Computed values

According to hybrid DFT (HSE06), Lu<sub>Sc</sub> (site 1 of 2) in In<sub>2</sub>N<sub>7</sub>Sc<sub>4</sub>Y (C2/m) (25% Lu substitution) has a lattice parameter a of 10.74 Å, a b-axis lattice constant of 3.286 Å, a unit-cell edge length c of 9.901 Å, a doped-site bond distance d<sub>avg</sub>, averaged over the 6 nearest neighbours of 2.334 Å and a relative change in mean atomic volume of 2.559 %. At the DFT (r2SCAN) level, Cd<sub>Cu</sub> (site 3 of 3) in AlCu<sub>5</sub>Ni<sub>6</sub> (Immm) (site fraction 1/15) shows a lattice parameter a of 3.633 Å, a b-axis lattice constant of 6.820 Å, a unit-cell edge length c of 10.86 Å, a doped-site bond distance d<sub>avg</sub>, averaged over the 12 nearest neighbours of 2.588 Å and a relative change in mean atomic volume of 2.023 %. At the DFT (r2SCAN) level, Al<sub>10</sub>As<sub>9</sub>Ga<sub>3</sub>P<sub>6</sub>Zn<sub>2</sub> (Cm) (well-separated dopants) shows a lattice parameter a of 13.10 Å, a b-axis lattice constant of 11.78 Å, a unit-cell edge length c of 9.719 Å and a minimum distance between the two zinc atoms of 5.429 Å. At the DFT-PBEsol level, a (11-20)-cut slab of BiSbSnZn (ca. 9 Å thick, in the ordered crystal's own setting) shows a lattice parameter a of 7.757 Å, a b-axis lattice constant of 7.849 Å, a mean NN distance of 2.725 Å and a thickness between the outermost atoms of 7.748 Å. According to hybrid DFT (HSE06), LaRbSe<sub>2</sub> (R-3m) has a lattice parameter a of 4.459 Å, a unit-cell edge length c of 23.90 Å, a mass per unit volume of 4.629 g/cm³, a mean NN distance of 3.152 Å and a min. internuclear distance of 3.036 Å. Experimentally, it has a = 4.431, c = 23.71 Å (153 K, X-ray diffraction). According to DFT-PBEsol, Ba<sub>Ce</sub> (21-fold site) in B<sub>4</sub>CeNi (I4/mmm) (site fraction 1/4) has a lattice parameter a of 7.645 Å, a unit-cell edge length c of 8.585 Å, a doped-site bond distance d<sub>avg</sub>, averaged over the 21 nearest neighbours of 2.980 Å and a relative change in mean atomic volume of 3.377 %. At the DFT (r2SCAN) level, hexagonal-diamond Ge (P6<sub>3</sub>/mmc) shows a lattice parameter a of 3.997 Å, a unit-cell edge length c of 6.603 Å, a mass per unit volume of 5.282 g/cm³, a mean NN distance of 2.452 Å and an average bond length from Ge to its 4 closest atoms of 2.457 Å. As measured, Ge (P63/mmc) has a = 3.986, c = 6.577 Å (nanostructure, synchrotron X-ray diffraction). As measured, Ge (α, Fd-3m) has a density of 5.32 g/cm³. According to DFT (r2SCAN), Al<sub>5</sub>Ba<sub>4</sub>GaSr (P-6m2) has a lattice parameter a of 6.024 Å and a unit-cell edge length c of 10.99 Å. At the DFT (r2SCAN) level, C<sub>2</sub>Nb<sub>4</sub>Si (Cmcm) shows a lattice parameter a of 3.299 Å, a b-axis lattice constant of 10.44 Å and a unit-cell edge length c of 11.09 Å. At the DFT (r2SCAN) level, Ga<sub>3</sub>Ir<sub>4</sub>Mn (I4/mmm) shows a lattice parameter a of 4.278 Å and a unit-cell edge length c of 12.11 Å. At the DFT (r2SCAN) level, Ge substituting for Pt (site 1 of 2) in Pt3Al (I4/mcm) (16.7% Ge) shows a lattice parameter a of 5.557 Å, a unit-cell edge length c of 7.830 Å, a doped-site bond distance d<sub>avg</sub>, averaged over the 12 nearest neighbours of 2.776 Å and a relative change in mean atomic volume of 2.429 %. According to DFT (r2SCAN), Pd<sub>Ir</sub> in IrSn<sub>2</sub> (Fm-3m) (site fraction 1/8) has a lattice parameter a of 6.375 Å, a doped-site bond distance d<sub>avg</sub>, averaged over the 8 nearest neighbours of 2.793 Å and a relative change in mean atomic volume of 0.643 %.